Calculated properties

Zr$_2$TiS$_3$H$_3$I$_3$ (#8) by HSE06+D3(BJ) (remark: without LO-TO splitting) → highest-frequency Γ mode without LO–TO splitting 1261 cm^-1
B3 beryllium selenide by GFN1-xTB (tight binding) (remark: without LO-TO splitting) → highest-frequency Γ mode without LO–TO splitting 553 cm^-1 [lab value: BeSe (F-43m): highest zone-centre phonon = 501 cm⁻¹ (film, Raman scattering)]
Nb$_3$Ru (#225), under 10 GPa pressure by GGA-PBEsol (remark: without LO-TO splitting) → highest-frequency Γ mode without LO–TO splitting 247 cm^-1
SrZn$_3$Ga (#107) by MACE-MPA-0 (machine-learned potential) (remark: without LO-TO splitting) → highest-frequency Γ mode without LO–TO splitting 147 cm^-1